At the PET-OMat-S+D3(BJ) (machine-learned potential) level, monoclinic InGaAlN3 in P21, no. 4 shows a V/N of 12.3 Å³/atom.
In experiments on HgSO4 (Pmn21), the volume is 12.65 Å³/atom (diffraction). According to r²SCAN+rVV10, orthorhombic HgSO4 in Pmn21, no. 31 has a V/N of 12.6 Å³/atom.
At the PET-OMat-S (machine-learned potential) level, MnCoFe3Ni3 in P-4m2 shows a V/N of 11.2 Å³/atom.
At the WC level, Sc2AlGaN4 in Cm shows a V/N of 10.2 Å³/atom.
According to PET-OMat-S (machine-learned potential), MgZnO2 in Cmmm has a V/N of 12.9 Å³/atom.
Measurements on Sb2Se3 (Pnma) find a volume of 26.92 Å³/atom (diffraction). At the PBE+D3(BJ) level, orthorhombic Sb2Se3 in Pnma, no. 62 shows a V/N of 26.3 Å³/atom.
According to PBEsol, tetragonal ordered In0.5Ga0.5N in P4/mmm, no. 123 has a V/N of 11.2 Å³/atom.
At the PBE level, SnGeO4 in C2 shows a V/N of 20.5 Å³/atom.
At the PET-OMat-S (machine-learned potential) level, TiAuCu2 in P4/mmm shows a V/N of 14.6 Å³/atom.
According to PW91, cubic La2MnGa6 in Fm-3m, no. 225 has a V/N of 20.7 Å³/atom.
According to r2SCAN, monoclinic ordered TiSi0.5Ge0.5 in C2/m, no. 12 has a V/N of 15.2 Å³/atom.
At the PET-OMAD-S (machine-learned potential) level, SnSiGe2 in Pmm2 shows a V/N of 24.8 Å³/atom.
In experiments on ZrO2 (P21/c), the volume is 11.88 Å³/atom (diffraction). At the rigid-ion Morse (force field) level, rutile-type ZrO2 shows a V/N of 12.8 Å³/atom.
According to PBEsol, orthorhombic ThReB4 in Cmmm, no. 65 has a V/N of 10.9 Å³/atom.
In experiments on K2WO4 (C2/m), the volume is 18.36 Å³/atom (diffraction). According to PET-OMAD-S (machine-learned potential), monoclinic K2WO4 in C2/m, no. 12 has a V/N of 18.2 Å³/atom.
At the PBEsol level, tetragonal TaMo2SbN2 in P4mm, no. 99 shows a V/N of 13.3 Å³/atom.